Simulation summary

Calculations on Si4 Ti3 W1 (space group Pmm2) (-0.5% (001) biaxial strain) with PBE yield a theoretical band-gap energy of 0.00 eV.
With PBE, we obtain for Hf4 Pt1 Si3 (space group Pm) a lattice parameter along the a axis of 5.314 angstrom, a b lattice parameter of 3.811 angstrom, a c-axis lattice parameter of 7.083 angstrom, a mass per unit volume of 11.50 g/cm^3, a mean NN distance of 2.607 angstrom and an interaxial angle β in the conventional cell of 90.25 °.
Calculations on As2 Cl2 Na3 V1 (space group Fmm2) (P = 0.5 GPa) with SCAN (remark: doubtful) yield an average electron effective mass of 1.06 m₀.
Calculations on Cu1 S2 Zn1 (space group P-6m2) with PBE+D3(BJ) yield a volume of 18.6 Å³ per atom.
With PBE, we obtain for a nanosheet of P1 S3 Sn1 (remark: doubtful) a directional harmonic mean hole mass ⟨1/mh*⟩⁻¹ of 3.248 m₀.
Calculations on S7 Se1 W4 (space group Pm) with HSE06@PBE yield a theoretical lowest direct band-gap energy E_dir of 1.853 eV.
Calculations on a nanosheet of Mo1 S2 Se6 W3 (under an in-plane biaxial strain of +2%) with HSE06@PBE (remark: doubtful) yield an IP of 5.64 eV.
With PBEsol, we obtain for cubic barium tin oxide (space group Pm-3m) a static dielectric constant of 22.3. In experiments on BaSnO3 (Pm-3m), the static permittivity is 18 (298 K, at 2.5 MHz).
With LAK, we obtain for Ag1 Cu1 In1 Ir1 (space group Pmmm) (-2.25% (001) biaxial strain) a theoretical band-gap energy of 0.00 eV.
Calculations on Al1 Nb6 Sb1 (space group Pm-3) (+1.5% strain along [111], no Poisson relaxation) with PET-MAD-S 1.6 (machine-learned potential) yield a strain energy of 2.594 meV per atom and a longitudinal stress in uniaxial tension (+) or compression (−) of 3.096 GPa.
With optB88-vdW, we obtain for Co6 Ta1 W1 (space group P-6m2) a volume of 11.7 Å³ per atom.
With PBEsol, we obtain for manganese(II) selenide (MnSe) (space group I-4m2) a max. atomic spin moment ms of 3.991 μB.
With HSE06@PBE, we obtain for β-silicon nitride (starting from the P63 structure) a theoretical lowest direct band-gap energy E_dir of 5.917 eV. Experiment gives Si3N4 (cubic spinel, Fd-3m) a band gap of 4.8 eV (powder, soft X-ray absorption and emission spectroscopy).
With PBE, we obtain for Ge4 Ni2 Pd1 Pt1 (space group Pm) a formation energy of -0.31 eV/atom.
With SevenNet-0 (machine-learned potential), we obtain for Si2 Ti1 Zr1 (space group P2_1/m) (+3% (100) biaxial strain) a strain energy of 21.58 meV per atom and an average in-plane normal stress (+ tensile, − compressive) of 6.707 GPa.
With r2SCAN, we obtain for Li1 Na1 Te2 (space group P6_3/mmc) a volume of 28.7 Å³ per atom.